DFT results

## orthorhombic BaH2
vdW-DF2 results
mean atomic volume: 19.5 Å³/atom
expt.: volume 18.54 Å³/atom (diffraction)

## ferroselite (FeSe2)
PBE0 results
mean atomic volume: 16.6 Å³/atom
expt.: volume 16.48 Å³/atom (50 K, diffraction)

## α-MoSi2 [I4/mmm]
MS2 results
mean atomic volume: 13.3 Å³/atom
expt.: volume 13.42 Å³/atom (diffraction)

## L12 PdAu3
HSE06+D3 results
mean atomic volume: 16.0 Å³/atom

## orthorhombic Cr2SiO4 [Fddd]
DFT-PBE results
mean atomic volume: 11.3 Å³/atom
expt.: volume 10.89 Å³/atom (diffraction)

## hexagonal Ni2Mo3O8 [P63mc]
MS2 results
mean atomic volume: 10.8 Å³/atom

## ilmenite NaBiO3 [R-3]
DFT (r2SCAN) results
mean atomic volume: 14.3 Å³/atom
expt.: volume 14.30 Å³/atom (diffraction)

## monoclinic ErCl3 [C2/m]
PET-OMat (a learned potential that was trained on PBE), at its own relaxed structure and not DFT's results
mean atomic volume: 35.3 Å³/atom

## monoclinic InSb2S4Cl [C2/m]
HSE06+D3 results
mean atomic volume: 23.1 Å³/atom
expt.: volume 24.32 Å³/atom (293 K, diffraction)

## hexagonal Mn3Sn [P63/mmc]
LAK results
mean atomic volume: 18.0 Å³/atom
expt.: volume 15.77 Å³/atom (diffraction)

## cubic EuB6 [Pm-3m]
BEEF-vdW results
mean atomic volume: 10.3 Å³/atom
expt.: volume 10.51 Å³/atom (diffraction)

## tetragonal CdMoTeO6 [P-421m]
DFT-PBE results
mean atomic volume: 15.0 Å³/atom
expt.: volume 14.07 Å³/atom (293 K, diffraction)

## cubic Na2WO4 [Fd-3m]
DFT (r2SCAN) results
mean atomic volume: 13.3 Å³/atom
expt.: volume 13.59 Å³/atom (298 K, diffraction)

## orthorhombic Ag2GeS3 [Cmc21]
hybrid DFT (HSE06) results
mean atomic volume: 22.7 Å³/atom
expt.: volume 22.06 Å³/atom (diffraction)

## RhSn2 [I4/mcm]
PBE0 results
mean atomic volume: 19.4 Å³/atom
expt.: volume 19.37 Å³/atom (diffraction)

## orthorhombic Li2SiO3 [Cmc21]
DFT (r2SCAN) results
mean atomic volume: 9.8 Å³/atom
expt.: volume 9.83 Å³/atom (298 K, diffraction)